DFT results

crystal; space group; experiment; functional; result
NaO₆TeV; P3, No. 143; -; DFT (PBEsol); computed E_g^dir 1.80 eV
CLi₂O₃; Cc, No. 9; CLi2O3 (C2/c): optical gap 7.5 eV (roughly, between 7.1 and 7.6 eV by the onset's assumed shape, at 295 K, by reflection electron energy loss spectroscopy), density 2.111 g/cm³ (given as specific gravity); r2SCAN0; "computed E_g^dir 8.75 eV; mass density 2.31 g/cc; energy relative to competing phases 66 meV atom⁻¹"